| crystal | space group | case | lab value | functional | remark | result |
|---|---|---|---|---|---|---|
| orthorhombic As1 Ga1 In1 P1 | P222_1, no. 17 | Sb dopant on an As site (Sb_As), substituted fraction x = 1/8 | - | vdW-DF-C09 | - | computed largest gap near EF 0.272 eV; computed gap between the highest occupied and lowest unoccupied levels 0.272 eV |
| monoclinic ordered Ta0.5Nb0.5P | Pc, no. 7 | neutral Ta-on-P antisite (Ta_P) (site 2 of 2), 32-atom cell, μi = μi(pure element) | - | DFT-r2SCAN | - | defect formation enthalpy ΔHf 5.67 eV |
| Ti2FeIn | P4/mmm | - | - | DFT-r2SCAN | - | enthalpy of formation -0.15 eV per atom |
| rhombohedral K8 Na3 Tl13 | R-3m, no. 166 | Sr dopant on a K site (Sr_K) (12-fold site), substituted fraction x = 1/8 | - | optB88-vdW | doubtful: it includes the strain energy of another functional's geometry | substitutional energy -0.42 eV |
| (11-20) trigonal Cr2 O6 Y1 surface | P-31m, no. 162 | thickness t = 9.8 Å | - | DFT-PBEsol | - | total magnetic moment per atom 0.33 Bohr magnetons per atom |
| Ba2GeTe5 | Cm | neutral Ba vacancy, 32-atom cell | - | DFT-HSE06 | - | mean density of states in a window of roughly ±0.4 eV centred on EF 0.271 states/eV per atom |
| (11-20) rhombohedral Ca2 H1 N1 surface | R-3m, no. 166 | thickness t = 14.1 Å | - | DFT-HSE06 | - | γ_surf 1.23 J/m^2 |
| In4SnTe5 | I4/mmm | (100) surface, 8.8 Å film | - | DFT-r2SCAN | - | mean nearest-neighbor separation 2.970 Å |
| Mo3Zn2N | P4132 | (001) surface, 8.4 Å film | - | DFT-r2SCAN | - | mean nearest-neighbor separation 2.204 Å; slab thickness between the outermost nuclei 7.608 Å; minimum nearest-neighbour distance 1.955 Å |
| YZnAsO | R-3m | neutral O interstitial, 32-atom cell | undoped YZnAsO (P4/nmm): band gap = 1.9 eV (optical) | DD-RSH-CAM | - | computed largest gap near EF 1.429 eV; computed gap between the highest occupied and lowest unoccupied levels 1.429 eV |
| orthorhombic Mo1 Te8 Ti1 W2 | Pmm2, no. 25 | neutral W vacancy (V_W) (site 1 of 2), 24-atom cell, μi = μi(pure element) | - | DFT-HSE06 | doubtful: it includes the strain energy of another functional's geometry | defect formation enthalpy ΔHf 3.11 eV |
| Fe3Ga2 | R-3m | - | - | DFT (LDA) | doubtful: it includes the strain energy of another functional's geometry | enthalpy of formation -0.14 eV per atom |
| (0001) hexagonal Ba3 Cr1 N3 surface | P6_3/m, no. 176 | thickness t = 5.4 Å | - | DFT-HSE06 | doubtful: this k-mesh is coarse for a metal | ionization potential 1.96 eV |
| trigonal Cd2 Pb4 Se5 Te1 | P-3m1, no. 164 | - | - | DFT-PBEsol | - | C33 82.20 GPa; C44 34.82 GPa; VRH Poisson's ratio 0.300; longitudinal acoustic velocity (polycrystalline average) 3.375 km/s; transverse sound velocity vt of the polycrystalline aggregate 1.803 km/s; Debye temperature from elastic constants 199.8 K |
| orthorhombic Co3 Ni3 Si4 | Pmm2, no. 25 | neutral Si vacancy (V_Si) (site 2 of 4), 30-atom cell, μi = μi(pure element) | - | DFT-r2SCAN | - | defect formation enthalpy ΔHf 2.47 eV |
| corundum-type V2O3 | R-3c, no. 167 | Pb dopant on a vanadium site (Pb_V), substituted fraction x = 1/16 | - | MS1 | - | mean density of states in a window of roughly ±0.4 eV centred on EF 0.255 states/eV per atom; spin polarization near EF 99.85 %; total spin magnetic moment of the cell 29 Bohr magnetons; maximum site-projected spin moment 1.964 Bohr magnetons |
| (10-10) hexagonal Al3 Mn1 Si2 Zr3 surface | P-62m, no. 189 | thickness t = 11.4 Å | - | DFT-r2SCAN | - | mean density of states in a window of roughly ±0.2 eV centred on EF 0.400 states/eV per atom |
| orthorhombic Ga1 In1 S1 Se1 | Ima2, no. 46 | - | - | SCAN | doubtful: it includes the strain energy of another functional's geometry | energy relative to the composition-weighted average of InGaSe2 and InGaS2 in their I4/mcm forms 3.743 meV per atom |
| monoclinic Ga1 In6 Sn2 | C2/m, no. 12 | neutral Ga-on-Sn antisite (Ga_Sn), supercell of 27 atoms | - | DFT-PBEsol | - | mean density of states in a window of roughly ±0.4 eV centred on EF 0.468 states/eV per atom |
| Ti6WAl5 | Cmmm | (010) surface, 6.2 Å film | - | vdW-DF2 | - | work function 4.55 eV |
| (100) tetragonal In3 Ti1 surface | I4/mmm, no. 139 | thickness t = 4.2 Å | - | PET-OMAD-S (machine-learned potential) | - | γ_surf 1.08 J/m^2 |
| cinnabar (HgS) | - | Cd dopant on a Hg site (Cd_Hg), 8.33% Cd substitution | - | HSE06+D3 | - | a-axis length 4.175 Å; unit-cell edge length c 9.601 Å; ⟨dNN⟩ (dopant site, 2-fold coordination) 2.493 Å; volume change per atom -2.695 % |
| (100) tetragonal Ga1 Ir1 Zr4 surface | I422, no. 97 | thickness t = 16.5 Å | - | WC | doubtful: it includes the strain energy of another functional's geometry | γ_surf 2.05 J/m^2 |
| Bi2 In1 Sb1 Te6 | - | (010)-cut slab, ≈10-Å-thick layer with the outermost Sb substituted by Ga, indices in the ordered crystal's lattice basis | - | DFT-HSE06 | - | computed energy gap 0.00 eV |